[PBEsol+DMFT] cubic Fe3Ge (iron germanide) (space group Fm-3m), +1.5% uniaxial strain along [111], other dimensions held: largest lasting moment of a d shell in the paramagnet = 2.360 μB, largest instantaneous moment of a d shell = 2.615 μB
[sX-LDA] monoclinic B6As5Sb (space group Pm), -1% biaxial strain in the (100) plane: calculated band gap = 1.09 eV
[DFT (PBEsol)] orthorhombic Sc2TaNbO8 (scandium tantalum niobium oxide) (space group Pnc2), +2.4% biaxial strain in the (001) plane, other dimensions held: hole mass (harmonic mean over directions) = 2.071 m_e, mean in-plane stress, positive in tension = 10.24 GPa
[DFT (PBEsol)] tetragonal CuAlTiSe4 (copper aluminum titanium selenide) (space group I-4): volume = 23.3 Å³ per atom
[OFR2] tetragonal BaPbO2 (barium lead oxide) (space group P4/mmm): volume = 19.0 Å³ per atom
[r2SCAN meta-GGA] tetragonal Al4GaN5 (aluminum gallium nitride) (space group I-4m2): bulk modulus = 209 GPa
[r2SCAN meta-GGA] cubic vanadium disulfide (space group Pa-3): calculated band gap = 1.22 eV
[r2SCAN meta-GGA] orthorhombic CdMg3Se4 (cadmium magnesium selenide) (space group Pmm2): onset of strong absorption (10 per μm) = 3.654 eV, reflectance at 589 nm = 16.30 %, refractive index at 589 nm = 2.354, extinction coefficient at 589 nm = 0.000, refractive index at 193 nm = 1.952, extinction coefficient at 193 nm = 1.670
[mTASK] monoclinic Mg2Cd2Se3Te (space group C2): hole mass (harmonic mean over directions) = 0.541 m_e
[HSE06 hybrid DFT] Sc2Te3 (space group Fddd), at 1.5 GPa: calculated smallest direct gap = 0.501 eV
[MACE-MPA-0 (machine-learned potential)] monoclinic Nb3Mo2WC2N4 (space group Cm): shear modulus (Hill average) = 149.6 GPa, Young's modulus (Hill average) = 395.3 GPa, Poisson's ratio (Hill average) = 0.322, longitudinal speed of sound in a polycrystal = 7.736 km/s, transverse speed of sound in a polycrystal = 3.967 km/s, elastic Debye temperature = 600.4 K
[r2SCAN+D3(BJ)] monoclinic bismuth selenoiodide (space group P21/m), +1% biaxial strain in the (100) plane: volume = 36.2 Å³ per atom; vs measured: unstrained BiSeI (Pnma): volume = 32.34 Å³/atom (293 K, diffraction)
[SCAN] AlMoN2 (space group Pmma): density of states within about 0.2 eV of the Fermi level = 0.371 states/eV per atom
[r2SCAN meta-GGA] orthorhombic VCr2AlB4 (vanadium chromium aluminum boride) (space group Pmmm): volume = 8.7 Å³ per atom
[HSE12] TiBi (space group P213): Poisson's ratio (Hill average) = 0.334, longitudinal speed of sound in a polycrystal = 3.907 km/s, transverse speed of sound in a polycrystal = 1.952 km/s, elastic Debye temperature = 236.4 K
[vdW-DF3-opt2] tetragonal BaScSiF (space group P4/nmm): calculated band gap = 0.54 eV
[PET-OMat-S+D3(BJ) (machine-learned potential)] AgLiIn2Te4 (space group Fmm2): volume = 32.5 Å³ per atom
[SevenNet-l3i5 (machine-learned potential)] tetragonal Sc-Rh-Ni compound Sc5RhNi4 (space group P4/mmm): bulk modulus = 114 GPa
[r2SCAN meta-GGA] orthorhombic Ba-Pd-Bi compound Ba2Pd3Bi3 (space group Immm): formation energy = -0.73 eV per atom
[WC] rhombohedral GeSi8C (space group R3m): density of states within about 0.2 eV of the Fermi level = 0.072 states/eV per atom
[EV93] tetragonal Gd-Ni-Bi compound GdNiBi2 (space group P4/nmm): density of states within about 0.2 eV of the Fermi level = 0.664 states/eV per atom, spin polarisation near the Fermi level = -11.32 %, largest spin moment on one atom = 6.760 μB
[r2SCAN meta-GGA] orthorhombic Co-Rh-Pt compound Co3Rh3Pt2 (space group Pmm2), on the lattice of Fe3Co3Pt2: magnetic moment = 1.15 μB per atom
[HSE06 hybrid DFT] MoTlF6 (space group Fm-3m): magnetic moment = 0.12 μB per atom
[PET-MAD-S 1.6 (machine-learned potential)] AgMg5 (space group I4/mcm): formation energy = 0.00 eV per atom